intermetallic Pd2Hg (space group I4/mmm, tetragonal) was studied in r²SCAN, where its magnetization M equals 0.0 μB/atom.
BaMg2SnGe (space group I4mm) was studied in r²SCAN, where its crystallographic density Dx equals 4.62 g/cm3, its cohesive energy (E_coh) equals 3.08 eV atom⁻¹ and its N(EF) equals 0.194 per eV per atom.
Within r²SCAN, the sodium magnesium indium sulfide NaMg2InS4 (space group Cmmm, orthorhombic) is found to have a magnetization M of 0.0 μB/atom.
Hg4SbF5 (space group C2) was studied in r²SCAN+rVV10 with independent particles and HSE06's gap, where its independent-particle electronic dielectric constant equals 7.89, its spread of the absorption onset energy E_onset between polarisations equals 1.32 eV, its theoretical maximum solar cell efficiency for a film 500 nm thick equals 31.6 % and its absorption coefficient at 589 nm equals 21.26 per μm.
Within crystal optics for second-harmonic generation (r²SCAN's bands, shifted to HSE06's gap), Li2CaGeO4 (space group I-42m, tetragonal) (wavelength: 1064) is found to have a birefringence at a wavelength of 1064 nm of 0.010.
phenacite-type Ge3N4 was studied in GGA-PBEsol, where its me* equals 0.26 m_e.
Within r²SCAN, the calcium scandium niobium oxide Ca2ScNbO6 (space group R3, rhombohedral) is found to have a crystallographic density Dx of 4.18 g/cm3, an energy above the convex hull of competing phases of 19 meV atom⁻¹ and a cohesive energy (E_coh) of 6.57 eV atom⁻¹.
Within GGA-PBEsol, intermetallic LiSn3 (space group Pm-3m, cubic) is found to have a logarithmically averaged phonon energy ħω_log of 8.0 meV, an intrinsic London penetration depth of 32 nm, a coherence length ξ of the defect-free superconductor of 127 nm, a superconducting gap variation over the Fermi surface of 31 %, a λ⟨ω²⟩ of 113 meV² and a thermodynamic critical field Hc at 0 K of 59 mT.
Within HSE, the calcium mercury phosphide Ca2HgP2 (space group Pmmn, orthorhombic) is found to have a calculated direct band gap of 1.00 eV and a crystallographic density Dx of 4.80 g/cm3.
Within r²SCAN, the barium zirconium phosphide BaZrP2 (space group R-3m, rhombohedral) is found to have a calculated bandgap of 0.0 eV.
the cesium mercury tin fluoride Cs3Hg6Sn4F23 (space group C2/m, monoclinic) was studied in r²SCAN with independent particles and HSE06's gap, where absorption reaches 1 per μm (remark: by direct transitions alone, 0.17 eV above the indirect gap), where its absorption onset (α = 1 μm⁻¹) equals 3.61 eV.
Experiment gives PdBi2 (I4/mmm) a volume of 24.46 Å³/atom (diffraction). Within GGA-PBE, intermetallic PdBi2 (space group I4/mmm, tetragonal) is found to have a volume of 25 Å^3/atom.
In experiments on PbI2 (P-3m1), the formation enthalpy is -41.77 kcal/mol (298 K). 6R-PbI2 (space group R-3m, rhombohedral) was studied in rev-vdW-DF2, where its E_form equals -0.6 eV atom⁻¹.
Within r²SCAN, for the best-conducting or the mean polarisation, the yttrium thorium phosphide YThP2 (space group R-3m, rhombohedral) is found to have a lowest plasmon energy for the electric field along the most conductive direction or averaged over directions of 1.43 eV.
Within HSE, ThSeS (space group P42/mmc, tetragonal) is found to have a calculated bandgap of 2.9 eV.
LiNbI2Cl6 (space group P2/m, monoclinic) was studied in HSE, where its calculated bandgap equals 1.6 eV.